Simulation summary

Formula, Space group, System, Theory, Volume [Å³/atom], measured
HfRu8Si7, R-3m, -, r²SCAN, 12.9, -
monoclinic Cr2Ti2O7, "P21/c, monoclinic", -, r²SCAN+U, 10.2, -
orthorhombic CoRhAs, "Pnma, orthorhombic", -, r²SCAN, 12.9, volume 12.99 Å³/atom (diffraction)
trigonal K3Ir9In3Sn8, "P3m1, trigonal", -, r²SCAN+rVV10, 24.4, -
tetragonal Mg11As4Se5, "I-4m2, tetragonal", -, r²SCANh, 25.0, -
orthorhombic NaNpO3, "Pnma, orthorhombic", -, r²SCAN, 14.0, -
LiTa5O13, Pmc21, no spin, r²SCAN, 11.5, -
cubic BaSrPdTiO6, "F-43m, cubic", -, r²SCAN, 12.4, -
Al2Si34C35O, Amm2, -, r²SCAN, 10.4, -
orthorhombic Li3BiMg2O6, "Fddd, orthorhombic", -, r²SCAN+rVV10, 9.8, -
NaBeN, I41/acd, -, r²SCAN, 10.8, -
orthorhombic Ta10PdAu9N8, "Pmm2, orthorhombic", -, r²SCAN, 13.6, -
tetragonal Co4Ge5, "P-4c2, tetragonal", -, r²SCAN, 13.7, -
ThOs2P2, C2/c, -, r²SCAN, 18.6, -
Bi2Mg4Al8Te13, I-4, -, r²SCAN+rVV10, 32.2, -
monoclinic HgPt4Te3, "Cm, monoclinic", -, r²SCAN, 23.0, -